Simulation summary

1. silicon monotelluride (SiTe) in Cm: r2SCAN+rVV10 (remark: elastically unstable) elastic stiffness C44 -1.1 GPa, elastic stiffness C55 19.8 GPa, elastic stiffness C66 17.3 GPa, elastic stiffness C15 -2.7 GPa, elastic stiffness C25 4.3 GPa, elastic stiffness C35 -21.6 GPa
2. Sn₂AuCa₂ in C2/m: r²SCAN elastic stiffness C11 98.3 GPa, elastic stiffness C12 29.1 GPa, elastic stiffness C13 32.7 GPa, elastic stiffness C22 105 GPa, elastic stiffness C23 41.3 GPa, elastic stiffness C33 87.6 GPa
3. Y₄PS₂ in C2/m: r²SCAN elastic stiffness C11 139 GPa, elastic stiffness C12 40.1 GPa, elastic stiffness C13 50.6 GPa, elastic stiffness C22 144 GPa, elastic stiffness C23 48.9 GPa, elastic stiffness C33 126 GPa
4. CaYCuSe3 in P21/m: r²SCAN elastic stiffness C44 23.4 GPa, elastic stiffness C55 28.2 GPa, elastic stiffness C66 38.4 GPa, elastic stiffness C15 -3.0 GPa, elastic stiffness C25 -1.8 GPa, elastic stiffness C35 4.5 GPa
5. Nb2PdSn in P21/m: r²SCAN elastic stiffness C11 226 GPa, elastic stiffness C12 128 GPa, elastic stiffness C13 101 GPa, elastic stiffness C22 197 GPa, elastic stiffness C23 95.5 GPa, elastic stiffness C33 239 GPa
6. Chevrel phase Mo₆HoSe₈: r²SCAN elastic stiffness C11 111 GPa, elastic stiffness C12 48.9 GPa, elastic stiffness C13 58.5 GPa, elastic stiffness C33 212 GPa, elastic stiffness C44 47.2 GPa, elastic stiffness C14 13.3 GPa
7. Sn₄Al₂La₃ in C2/m: r²SCAN elastic stiffness C11 87.4 GPa, elastic stiffness C12 58.2 GPa, elastic stiffness C13 22.4 GPa, elastic stiffness C22 93.0 GPa, elastic stiffness C23 49.4 GPa, elastic stiffness C33 96.5 GPa
8. tetragonal PbTiO3 in P4mm: r²SCAN elastic stiffness C11 220 GPa, elastic stiffness C12 101 GPa, elastic stiffness C13 65.2 GPa, elastic stiffness C33 45.8 GPa, elastic stiffness C44 51.3 GPa, elastic stiffness C66 103 GPa [measured: C11 = 235 GPa (perovskite, 300 K, Brillouin scattering), C12 = 97 GPa (perovskite, 300 K, Brillouin scattering), C13 = 77 GPa (single crystal, Brillouin scattering), C33 = 66 GPa (tetragonal), C44 = 65 GPa (perovskite, 300 K, Brillouin scattering), C66 = 97 GPa (single crystal, Brillouin scattering)]